| compound | space group | system | measured | theory | result |
|---|---|---|---|---|---|
| Cs2TeO2F4 | I4/mmm, no. 139 | at 2 GPa | - | HSE06 | lattice parameter c 9.793 Å; D_calc 4.569 g/cm3 |
| Zn3MgTe4 | P-43m, no. 215 | - | Zn3MgTe4 (alloy, F-43m): band gap 2.4 eV (UV-vis-NIR transmittance) | r²SCAN | computed Eg 1.89 eV |